Formula & Symmetry & Case & Functional & Remark & Result & observed \\
\hline
Cd$_2$SSe & P$\bar{4}$m2, no. 115 & (001) in-plane biaxial strain of +3% & PET-OMat-S (machine-learned potential) & - & E$_{strain}$ 6.740 meV per atom; average of the two in-plane principal stresses (tension taken as positive) 1.297 GPa & - \\
LiMgPt$_4$ & P$\bar{6}$, no. 174 & - & PBEsol & - & enthalpy of formation -0.51 eV atom⁻¹ & - \\
Cd3SSeTe & P3m1, No. 156 & +1.5% biaxial strain in the (0001) plane & LDA & - & volume per atom 28.1 Å³ per atom & - \\
cubic sodium thioantimonate & - & sheared by +6.75% between the [001] and [110] axes & PBEsol & - & lowest Γ-point phonon frequency excluding acoustic modes (imaginary reported as negative) 62.04 cm⁻¹; relative permittivity ε$_r$ (electronic contribution, averaged over directions) 5.086; directionally averaged long-wavelength refractive index 2.255 & - \\
NbS$_2$F & Amm2, no. 38 & - & PBEsol & doubtful: the gap is so narrow that the bands may be crossed or inverted & calculated minimum vertical band gap 0.025 eV & - \\
high quartz (silica) & - & - & PBEsol & doubtful & harmonic mean of the directional hole effective masses 2.773 m₀ & - \\
Au$_2$ZnSnS$_4$ & I$\bar{4}$, no. 82 & - & SevenNet-0 (machine-learned potential) & without LO-TO splitting & highest optical phonon frequency at Γ 238 cm⁻¹ & - \\
ScInN$_2$ & Cm, no. 8 & uniaxial strain ε = -1.2% along [100] & PET-OMAD-S (machine-learned potential) & - & volume per atom 11.8 Å³ per atom & - \\
WTe2 & R3m & - & rev-vdW-DF2 & - & calculated band gap 0.88 eV & WTe2 (1T', 6-layer polytype): band gap 0.06 eV (quantum spin Hall monolayer on bilayer graphene/6H-SiC, ARPES) \\
TmCrSi$_2$O$_7$ & Cmme, no. 67 & - & PBE+U & - & lattice parameter a 7.665 Å; length of lattice vector b 13.33 Å; cell length c 4.569 Å & - \\
cubic SrTiO3 & Pm-3m & +1% biaxial strain in the (001) plane & PBE & - & relative permittivity ε$_r$ (electronic contribution, averaged over directions) 6.239 & unstrained SrTiO3 (Pm-3m): electronic permittivity 6.2 (from n squared) \\
SrSnHf$_2$O$_6$ & P4/mmm, no. 123 & - & SevenNet-l3i5 (machine-learned potential) & - & lowest Γ-point phonon frequency excluding acoustic modes (imaginary reported as negative) -135.0 cm⁻¹ & - \\
diamond (carbon) & - & - & optB88-vdW & - & calculated minimum vertical band gap 5.646 eV & smallest direct gap 7.3 eV (ultraviolet reflectance with Kramers-Kronig analysis) \\
In$_3$Al$_2$As$_2$Sb$_3$ & Imm2, no. 44 & sheared by +4.5% between the [010] and [100] axes & PBE & - & E$_{strain}$ 3.385 meV per atom; shear stress σ$_s$ 0.780 GPa & - \\
Nb$_3$WO$_8$ & Immm, no. 71 & pressure: 20 GPa & r²SCAN+rVV10 & - & DOS within ~0.4 eV of E$_F$ 0.401 states/eV per atom & - \\
ReSeTe & P$\bar{3}$m1, no. 164 & - & PBE+D3(BJ) & without LO-TO splitting & highest optical phonon frequency at Γ 244 cm⁻¹ & - \\
ScSi$_2$TaO$_8$ & I$\bar{4}$, no. 82 & - & RPBE & doubtful: it includes the strain energy of another functional's geometry & enthalpy of formation -2.75 eV atom⁻¹ & - \\
Cd$_3$Zn$_3$S$_5$Se & P3m1, no. 156 & - & PBEsol & - & mass per unit volume 4.765 g cm⁻³; avg. NN distance r$_{NN}$ 2.403 Å; lattice parameter a 3.963 Å; cell length c 19.80 Å; mean distance d$_{avg}$ of the 4 nearest atoms from the Cd site 2.515 Å & - \\
BiNbC2 & R3m & - & PBE+D3(BJ) & without LO-TO splitting & highest optical phonon frequency at Γ 704 cm⁻¹ & - \\
rutile tin dioxide & - & uniaxial strain ε = -1% along [001] & r²SCAN & - & calculated minimum vertical band gap 1.657 eV & unstrained SnO2 (rutile, P42/mnm): band gap 3.6 eV (direct, low temperature) \\
indium gallium aluminum nitride (InGaAl2N4) & P-42m & at 5 GPa & PBE & - & relative change in volume ΔV/V$_0$ -2.755 % & - \\
MgZnO$_2$ & P$\bar{4}$m2, no. 115 & -3% (001) biaxial strain, out-of-plane dimension fixed & GW (G0W0@PBE) & - & calculated minimum vertical band gap 4.120 eV & MgZnO2 (alloy, P63mc): band gap 4.5 eV (film) \\
vanadium(II) chloride & C2/m, no. 12 & - & PBE+D3(BJ) & - & shortest Cl–X distance (X in the first shell) 2.447 Å; maximum distance from Cl to its first-shell neighbors 2.458 Å & - \\
GeBi2Sb2Te7 & P-3m1 & +0.5% biaxial strain in the (0001) plane & rev-vdW-DF2 & - & relative change in the (0001) interplanar spacing -0.581 % & - \\